With GFN1-xTB (tight binding), we obtain for 4H-GeC (space group P63mc) (+1% biaxial strain in the (0001) plane) a V/N of 12.6 Å3/atom.

Calculations on a two-dimensional structure of H2ZnO2 (strained +1% along both in-plane axes) with HSE06 yield a calculated E_g^dir of 3.959 eV.

With LDA, we obtain for cubic TiO2 (space group Fm-3m) an effective mass of electrons of 0.64 m_0. When TiO2 (anatase, I41/amd) is measured, the electron mass is 1 m_e (single crystal).

Calculations on zinc-blende CuCl (space group F-43m) ((110)-plane biaxial strain: +0.75%) with GFN1-xTB (tight binding) (remark: without LO-TO splitting) yield a highest-frequency Γ mode without LO–TO splitting of 217 cm^-1. Experimentally, unstrained CuCl (F-43m) has a highest zone-centre phonon of 173 cm⁻¹ (single crystal, 80 K, Raman).

Calculations on a two-dimensional structure of ordered Zn0.5Cd0.5PS3 (strained +2% along both in-plane axes) with PBE yield an E_vac − E_VBM of 6.31 eV.

Calculations on ordered Cd0.5Hg0.25Zn0.25S (space group P3m1) (P3m1 site ordering, fraction of unlike pairs = 40%) with PET-OMAD-S+D3(BJ) (machine-learned potential) yield a V/N of 22.8 Å3/atom.

Calculations on NaCl-type BaO with PBEsol yield a bulk modulus B_0 of 78 GPa. Experiment gives it a bulk modulus of 72 GPa (powder).

With WC, we obtain for Li5MoNAs2 (space group P4/mmm) a N(E) within ~0.2 eV of E_F of 0.423 states/eV per atom.

Calculations on CuInPI (space group I212121) ((100)-plane biaxial strain: +3%) with PET-OMat-S (machine-learned potential) yield a strain energy per atom of 6.603 meV per atom and an average of the two in-plane principal stresses (tension taken as positive) of 1.217 GPa.

Calculations on Ag2CuSn (space group I-4m2) with MACE-MPA-0 (machine-learned potential) yield a ΔH_f of 0.05 eV per atom.

Calculations on Hf3VAlSi3 (space group Pm) (uniaxial strain ε = +1.2% along [010]) with PBEsol yield a N(E) within ~0.2 eV of E_F of 0.337 states/eV per atom, a strain energy per atom of 1.234 meV per atom and a σ (uniaxial, tension positive) of 2.095 GPa.

With LDA, we obtain for Ni3Al (space group Fm-3m) (under an applied pressure of 6 GPa) a N(E) within ~0.2 eV of E_F of 0.644 states/eV per atom and a mean Fermi speed of 3.334 10⁵ m/s.

With SevenNet-l3i5 (machine-learned potential), we obtain for LaTi2RuO6 (space group Cm) (remark: doubtful; without LO-TO splitting) a highest-frequency Γ mode without LO–TO splitting of 738 cm^-1.

Calculations on ordered MoSi0.5Ge1.5 (space group Pm) (+3% (001) biaxial strain, out-of-plane dimension fixed) with PET-OMat-S (machine-learned potential) yield a strain energy per atom of 28.59 meV per atom and an average of the two in-plane principal stresses (tension taken as positive) of 9.111 GPa.

With LDA, we obtain for a two-dimensional structure of BiSBr an electron affinity (EA) of 5.22 eV.

With MACE-MPA-0 (machine-learned potential), we obtain for SnSi3O8 (space group Cmmm) a V/N of 9.1 Å3/atom.

With rev-vdW-DF2, we obtain for NbWS4 (space group P-6m2) (+1.6% (0001) biaxial strain, out-of-plane dimension fixed) a N(E) within ~0.2 eV of E_F of 0.455 states/eV per atom, a strain energy per atom of 7.426 meV per atom and an average of the two in-plane principal stresses (tension taken as positive) of 4.018 GPa.

With r2SCAN, we obtain for WAg (space group Pmma) a N(E) within ~0.2 eV of E_F of 0.657 states/eV per atom and a mean Fermi speed of 4.610 10⁵ m/s.

With PET-MAD-S 1.6 (machine-learned potential), we obtain for BiIn3PAs3 (space group Amm2) (remark: without LO-TO splitting) a highest-frequency Γ mode without LO–TO splitting of 273 cm^-1.

With PBEsol, we obtain for L12 FePt3 (space group Pm-3m) (remark: not the ground state) an elastic stiffness coefficient c44 of 121.7 GPa, a maximum atom-resolved spin moment of 3.191 Bohr magnetons, a Hill-averaged Poisson ratio of 0.329, a longitudinal sound speed in the polycrystalline material of 4.599 km/s, a v_t (polycrystal) of 2.320 km/s and a θ_D^el of 318.7 K. In experiments on it, the ordered moment is 3.3 μB (Cu3Au type, for Fe, atomically ordered, neutron diffraction).

Calculations on MnFe2Co (space group Pmmm) with MEAM (force field) yield a lowest optical phonon frequency at Γ (imaginary shown as negative) of 85.08 cm^-1.

With PBEsol, we obtain for Cs2ZrWCl6 (space group P-3m1) a calculated E_g^dir of 0.506 eV.

Calculations on NiTa2 (space group Fm-3m) (uniaxial strain ε = -0.8% along [001]) with PBEsol yield a N(E) within ~0.2 eV of E_F of 1.210 states/eV per atom, a strain energy per atom of 0.491 meV per atom and a σ (uniaxial, tension positive) of -1.243 GPa.

Calculations on GaB3N2P2 (space group Pmm2) with r2SCAN0 yield a calculated E_g^dir of 2.726 eV.